DFT results

* KMg2BiSe (P21/m): HSE06 theoretical electronic band gap 1.9 eV
* Ag2HgSiTe4 (I-42m): r2SCANh theoretical electronic band gap 0.7 eV
* pyrite-type ZnSe2: HSE06 theoretical electronic band gap 1.7 eV
* SrPbMgMoO6 (I-4): r2SCAN theoretical electronic band gap 2.4 eV
* patronite VS4 (C2/c): HSE06 theoretical electronic band gap 2.5 eV [measured: band gap 1.0 eV (approximate)]
* NaBiTi2O2F8 (P1): r2SCANh theoretical electronic band gap 4.8 eV
* α-NF3: HSE06 theoretical electronic band gap 9.1 eV
* CuNbW2Te6 (Cmc21): r2SCAN theoretical electronic band gap 0.4 eV
* Hf2TiO6 (P42/mnm): HSE06 theoretical electronic band gap 4.3 eV
* Li2CaSnGeTe4 (Cm): HSEsol theoretical electronic band gap 1.2 eV
* Ba3Sr2In2Se6 (R-3m): HSE06 theoretical electronic band gap 1.9 eV
* CoF2 (Pa-3): HSE06 theoretical electronic band gap 5.0 eV
* CaGa2O4 (Pnma): HSE06 theoretical electronic band gap 4.7 eV
* CdZn5Se3S3 (Pmm2): HSE06 theoretical electronic band gap 2.4 eV
* alpha-BiB3O6: HSE06 theoretical electronic band gap 5.3 eV [measured: band gap 4.55 eV (single crystal)]
* WB2S4 (P-3m1): HSE06 theoretical electronic band gap 1.9 eV
* Rb3TaO3(O2) (P21/c): r2SCAN0 theoretical electronic band gap 6.1 eV
* SrCrO4 (I41/a): HSE06 theoretical electronic band gap 3.9 eV [measured: SrCrO4 (monazite-type, P21/c): band gap 2.45 eV (optical absorption)]
* WIrGa (F-43m): HSE06 theoretical electronic band gap 0.2 eV
* Ag2SiO3 (P21/c): HSE06 theoretical electronic band gap 1.7 eV
* MgPtF6 (R-3): r2SCAN theoretical electronic band gap 3.0 eV
* ZnSn3O6 (Ia-3): r2SCAN theoretical electronic band gap 0.0 eV
* Pt13As2S24 (C2/m): HSE06 theoretical electronic band gap 1.1 eV
* V2Mo2O11 (P-1): r2SCAN+U theoretical electronic band gap 1.5 eV